Calculated properties

r2SCAN+rVV10 run on WNbO2Cl4 (C2/m) finished: volume = 19.4 A^3/atom
r2SCAN+rVV10 run on Cu2CaTe2 (P-3m1) finished: volume = 23.4 A^3/atom
r²SCAN run on VScBa2O6 (Fm-3m) finished: volume = 13.0 A^3/atom
r2SCAN+rVV10 run on BiSrLi (P63/mmc) finished: volume = 29.1 A^3/atom
r2SCAN+rVV10 run on ThPSe (P4/nmm) finished: volume = 23.2 A^3/atom
r²SCAN run on KNaN6 (P4/mcc) finished: volume = 14.3 A^3/atom
r2SCAN+rVV10 run on BaSrCu4Ga2 (R-3m) finished: volume = 21.2 A^3/atom
HSE run on silver telluride (Ag2Te) (Cmcm), spin-unpolarized finished: volume = 28.4 A^3/atom [measured: Ag2Te (P21/c): volume = 22.56 Å³/atom (297 K, diffraction)]
r²SCAN run on Bi4Ni3KAs (P6/mmm) finished: volume = 25.4 A^3/atom
r²SCAN run on CdZr2C (P63/mmc) finished: volume = 18.4 A^3/atom
r²SCAN run on ScAsP4 (P21/m) finished: volume = 19.4 A^3/atom
r2SCAN+rVV10 run on K3BC2N2 (I4/mmm) finished: volume = 17.9 A^3/atom
r2SCAN+rVV10 run on Cu3HgTeI3 (C2221) finished: volume = 28.8 A^3/atom
r2SCAN+D4 run on LaAsTe (P21/m) finished: volume = 29.2 A^3/atom [measured: LaAsTe (Pnma): volume = 28.05 Å³/atom (153 K, diffraction)]
r2SCAN+rVV10 run on Ge3Te2Cl2 (R-3m) finished: volume = 26.0 A^3/atom
GGA-PBEsol run on InMgLi (P63/mmc) finished: volume = 19.9 A^3/atom